* PtNiGe (No. 129): r2SCAN formation enthalpy -0.37 eV per atom
* SrTiIrGa (No. 216): RPA@r2SCAN (remark: doubtful: it includes the strain energy of another functional's geometry) formation enthalpy -0.14 eV per atom
* ReWSe3Te (No. 156): HSE06+D3(BJ) formation enthalpy -0.30 eV per atom
* MgHfCu4Zn2 (No. 123): r2SCAN formation enthalpy -0.12 eV per atom
* In2Al2NP3 (No. 38): HSE06 formation enthalpy -0.40 eV per atom
* CsKSbH (No. 156): r2SCAN formation enthalpy -0.39 eV per atom
* Li2CdTi6C3 (No. 8): vdW-DF-C09 (remark: doubtful: it includes the strain energy of another functional's geometry) formation enthalpy -0.50 eV per atom
* ZnO (zinc oxide) (No. 87): WC (remark: doubtful: it includes the strain energy of another functional's geometry) formation enthalpy -1.36 eV per atom [expt.: ZnO (P63mc): formation enthalpy = -83.17 kcal/mol (powder, 298 K, inactive, BET 0.5 m2/g)]
* BaNi2As2 (C2/m): r2SCAN formation enthalpy -0.76 eV per atom
* Ag3Sb (No. 59): r2SCAN formation enthalpy 0.04 eV per atom [expt.: formation enthalpy = -0.5199 kJ/mol (powder)]
* BaScAgSe3 (No. 63): PET-OMAD-S (machine-learned potential) formation enthalpy -1.44 eV per atom
* CsNO3 (Pmmn): LDA (remark: doubtful: it includes the strain energy of another functional's geometry) formation enthalpy -1.37 eV per atom [expt.: CsNO3 (P31): formation enthalpy = -506 kJ/mol, or -1.05 eV/atom (298 K)]
* Ti4CuGaC2 (No. 187): SevenNet-0 (machine-learned potential) formation enthalpy -0.70 eV per atom
* BaSrTa2N2O4 (No. 107): r2SCAN+D3(BJ)-ATM formation enthalpy -2.66 eV per atom
* Ge3Bi2SeTe5 (No. 160): rVV10 formation enthalpy -0.15 eV per atom
* BaZnCuSi (No. 160): r2SCAN+SOC formation enthalpy -0.26 eV per atom
* VCuPd2 (I-4m2): AM05 formation enthalpy -0.16 eV per atom
* LaScAl2 (Fm-3m): PBEsol formation enthalpy -0.36 eV per atom
* NaTaN2 (No. 166): PBEsol formation enthalpy -1.03 eV per atom
* ZrPSe (No. 71): PBEsol formation enthalpy -1.24 eV per atom
* Ag2As (P4/nmm): r2SCAN formation enthalpy 0.13 eV per atom
* ZrNi2B2 (No. 139): r2SCAN formation enthalpy -0.67 eV per atom
* Zn2SnO4 (zinc orthostannate) (No. 122): r2SCAN formation enthalpy -1.59 eV per atom
* BaWS4 (No. 88): r2SCAN+SOC formation enthalpy -1.24 eV per atom